Computed values

hexagonal KAgSe (space group P63/mmc, No. 194) | r2SCAN+rVV10 | enthalpy of formation: -0.8 eV per atom
triclinic K2B3O4F(BF4)2 (space group P1, No. 1) | DFT-PBE | enthalpy of formation: -2.8 eV per atom
Cs4Pb4Sn5 (space group I4mm) | DFT-PBE | enthalpy of formation: -0.2 eV per atom
cubic Li2MgTl (space group Fm-3m, No. 225) | DFT-r2SCAN | enthalpy of formation: -0.2 eV per atom
cubic HgPd3S4 (space group Pm-3n, No. 223) | DFT-r2SCAN | enthalpy of formation: -0.3 eV per atom
orthorhombic YScGe2 (space group Amm2, No. 38) | DFT-r2SCAN | enthalpy of formation: -0.9 eV per atom
monoclinic MgRh2B2 (space group C2/c, No. 15) | DFT-r2SCAN | enthalpy of formation: -0.3 eV per atom
orthorhombic ScCoGa (space group Cmcm, No. 63) | DFT-PBEsol | enthalpy of formation: -0.6 eV per atom
orthorhombic AgF4 (space group Cmce, No. 64) | DFT-PBE | enthalpy of formation: -0.8 eV per atom
tetragonal ScRhIrSi2 (space group P4/nmm, No. 129) | DFT-r2SCAN | enthalpy of formation: -1.1 eV per atom
rhombohedral CuBS2 (space group R-3m, No. 166) | r2SCANh | enthalpy of formation: 0.3 eV per atom
CsGaSn2S6 (space group P1) | DFT-r2SCAN | enthalpy of formation: -0.8 eV per atom
CsMgF3 (space group P63/mmc) | DFT-r2SCAN | enthalpy of formation: -3.5 eV per atom
tetragonal K2LiBaCl5 (space group I4/mcm, No. 140) | DFT-PBE | enthalpy of formation: -2.1 eV per atom
Ba5Sn3 (space group I4/mcm), no spin | DFT-r2SCAN | enthalpy of formation: -0.8 eV per atom
Tl2PdCl6 (space group Fm-3m) | DFT-PBE | enthalpy of formation: -0.8 eV per atom
Ge2SiO6 (space group C2) | r2SCANh | enthalpy of formation: -2.2 eV per atom
orthorhombic BaLu2O4 (space group Cmcm, No. 63) | DFT-PBE | enthalpy of formation: -3.2 eV per atom
orthoferrite TbFeO3 | r2SCAN+U | enthalpy of formation: -2.9 eV per atom [measured: formation enthalpy = -1384 kJ/mol (compiled experimental thermochemistry)]
CaTi2O5 (space group Cmcm) | DFT-r2SCAN | enthalpy of formation: -3.3 eV per atom
hexagonal CaCuSi (space group P63/mmc, No. 194) | DFT-PBE | enthalpy of formation: -0.4 eV per atom
orthorhombic indium oxyfluoride (space group Fddd, No. 70) | DFT-PBE | enthalpy of formation: -2.0 eV per atom
CsTiCl4 (space group P4/mbm) | r2SCAN+U+rVV10 | enthalpy of formation: -2.0 eV per atom
Ti2MoAl (space group P4/mmm) | DFT-r2SCAN | enthalpy of formation: -0.4 eV per atom